Simulation summary

BLYP run on B2 VRu in Pm-3m finished: volume = 14.1 Å³ per atom; vs observed: volume = 13.50 Å³/atom (diffraction)
PET-OMat-S (machine-learned potential) run on In₄NAs₂P in R3m finished: volume = 25.3 Å³ per atom